Simulation summary

DFT-LDA gives tetragonal AlAuPd2 (space group P4/mmm) an elastic-constant Debye temperature TD of 290.6 K. PET-OMat-S (machine-learned potential) predicts that rhombohedral Sn5S2Se2Te (space group R3m) (ε_biax = -2.4% in the (10-10) plane) has a frequency of the lowest Γ-point optical mode (negative values denote imaginary frequencies) of 37.37 cm-1. r²SCAN+D3(BJ) gives NbTaS3Te (space group P3m1) a frequency of the lowest Γ-point optical mode (negative values denote imaginary frequencies) of 22.06 cm-1. HSE06 hybrid DFT gives tetragonal ZnCdS2 (space group I-42d) a calculated VBM–CBM gap of 2.60 eV. In the lab, PbSnO3 (Fd-3m) at ambient pressure shows a volume of 15.39 Å³/atom (diffraction). DFT (PBEsol) gives rhombohedral lead metastannate (space group R-3) (at a pressure of 6 GPa) an atomic volume of 14.7 Å3/atom. GFN1-xTB (tight binding) gives rock-salt PbSe (space group Fm-3m) (+6.75% shear strain between [110] and [001]) an energy difference ΔE with respect to the unstrained lattice of 6.070 meV per atom and a σ_shear of 1.139 GPa. r2SCAN meta-GGA gives orthorhombic Ga3BP4 (space group Amm2) an effective mass of electrons of 0.36 m0. DFT (PBEsol) gives tetragonal MoTa2Si (space group P42/mmc) a bulk modulus of 231 GPa. N12 gives triclinic SiCO4 (space group P1) (remark: doubtful: it includes the strain energy of another functional's geometry) a mixing energy relative to SiO2 and CO2 in the P1 structure of 32.98 meV per atom. r2SCAN meta-GGA gives orthorhombic Y2B3C (space group Imm2) a calculated VBM–CBM gap of 0.00 eV. DFT (PBEsol) gives hexagonal GaPtSr (space group P63/mmc) a ρ(300 K) of 18.6 μΩ·cm. r2SCAN meta-GGA predicts that trigonal ZrAgRbF6 (space group P312) has a frequency of the lowest Γ-point optical mode (negative values denote imaginary frequencies) of 16.18 cm-1, a mean high-frequency relative permittivity of 2.037, a static refractive index n(0) averaged over directions of 1.427 and a signed birefringence (nε − nω) of -0.065. r2SCAN meta-GGA predicts that tetragonal AlGaInBAs4 (space group I-4) has a formation energy from the elements of -0.27 eV/atom. DFT (PBEsol) gives hexagonal Ru6TaW (space group P-6m2) an average DOS within approximately ±0.2 eV of the Fermi level of 1.286 states/eV per atom, a G_VRH of 146.3 GPa, a Hill-averaged Young's modulus of 380.9 GPa, a c11 of 494.8 GPa, a c12 of 236.0 GPa and a c13 of 215.3 GPa. DFT-LDA gives monoclinic HfRb2Br4I2 (space group C2/m) (-1.2% axial strain in the [010] direction) a calculated VBM–CBM gap of 2.69 eV. PET-OMAD-S (machine-learned potential) predicts that monoclinic V2Hg2O7 (space group C2/m) has a frequency of the lowest Γ-point optical mode (negative values denote imaginary frequencies) of 43.42 cm-1.